[GGA-PBE] CaGaGeH (P3m1), -1% biaxial strain in the (0001) plane: length of lattice vector a = 4.113 angstrom, unit-cell edge length c = 4.821 angstrom, mass density = 4.312 g/cm3, shortest Ca–neighbor distance in the first coordination shell = 2.399 angstrom, longest Ca bond length in the first coordination shell = 2.399 angstrom, out-of-plane strain normal to (0001) = 0.590 % [experiment: unstrained CaGaGeH (P3m1): a = 4.151, c = 4.8 Å (diffraction)]